monoclinic InGa$_{4}$PAs$_{4}$ in #8 by PBE (remark: doubtful: the gap is so narrow that the bands may be crossed or inverted) → theoretical smallest direct gap 0.130 eV
hexagonal gallium phosphide by GW (G0W0 from PBE) → theoretical band gap 1.90 eV [expt.: GaP (P63mc): band gap 2.19 eV (nanostructure, film, 10 K, photoluminescence excitation)]
NaAgHgO2 in I4mm by PBEsol → lattice constant a 3.370 Å, lattice constant c 13.45 Å, density 7.903 g/cm³, mean distance to the nearest neighbour 2.151 Å
FePtNi4 in P3m1, +0.5% biaxial strain in the (0001) plane by PBE → density of states within about 0.2 eV of the Fermi level 1.403 states/eV per atom, spin polarisation near the Fermi level -73.64 %, largest spin moment on one atom 2.579 μB
rhombohedral In$_{3}$Ga$_{2}$Sb$_{2}$As$_{3}$ in #160 by PBEsol (remark: doubtful: it includes the strain energy of another functional's geometry) → energy of formation -0.13 eV per atom
tetragonal Pb$_{2}$ZnF$_{6}$ in #139 by r2SCAN+rVV10 → mean electron mass 0.78 electron masses
trigonal SnC$_{5}$ in #156 by PBEsol → volume 8.6 Å³ per atom
rhombohedral Hf$_{2}$Ti$_{3}$N$_{5}$ in #166 by PBE → volume 10.5 Å³ per atom